DFT results

[LDA] Cd1 Mg1 Sc1 Sr1 in No. 99, (110) surface, 5.2 Å slab: average DOS within approximately ±0.2 eV of the Fermi level = 0.972 states/eV per atom
[PBEsol] LiNbO₃ (LN) in No. 12: calculated max. energy gap near EF = 3.634 eV, calculated ε(lowest unoccupied) − ε(highest occupied) = 3.634 eV [experiment: LiNbO3 (R3c): band gap 4.19 eV (ultraviolet reflectivity)]
[PBE] RuAl (ruthenium aluminide) in No. 166: ρλ along the c-axis = 5.759 10⁻¹⁶ Ω m²
[PBE+D3(BJ)] Mo3 S8 W1 in No. 25, neutral Mo self-interstitial, 24-atom host supercell (remark: doubtful): cell spin magnetic moment = 0.190 μ_B, largest on-site spin moment = 0.051 μ_B
[PET-OMAD-S+D3(BJ) (machine-learned potential)] Bi1 Cs12 Sb3 in No. 221: atomic volume = 42.4 Å³ per atom
[HSE06@PBE] Bi4 Ge1 Sn1 Te8 in No. 12, atomically thin sheet, number of layers: 2: ionization energy = 5.02 eV
[PBE] C1 Cs1 N1 O1 in No. 62, (100) surface, 11.7 Å slab (remark: doubtful: it includes the strain energy of another functional's geometry): surface energy = 0.09 J m⁻²
[PBEsol] SnSiGe2 in Pmm2, neutral Si-on-Ge antisite (next to 2 Ge and 2 Si), 32-atom cell: calculated ε(lowest unoccupied) − ε(highest occupied) = 0.000 eV
[vdW-DF2] 4H-gallium(II) selenide, atomically thin sheet, 1-layer slab: calculated direct band gap = 2.139 eV [experiment: GaSe (P63mc): band gap 3.5 eV (film, 1 layer, 77 K, scanning tunnelling spectroscopy)]
[PBE0@PBE] Mo1 S1 Te1, atomically thin sheet (remark: doubtful): ionization energy = 6.50 eV
[PBE] Nb3 S4 in No. 176: a-axis lattice constant = 9.647 Å, c = 3.384 Å [experiment: a = 9.581, c = 3.375 Å (hexagonal)]
[MACE-MPA-0+D3(BJ) (machine-learned potential)] Pt1 S2 Se2 Sn1 in No. 10: wavenumber of the lowest-lying optical phonon at the Brillouin zone centre (negative if imaginary) = 83.21 1/cm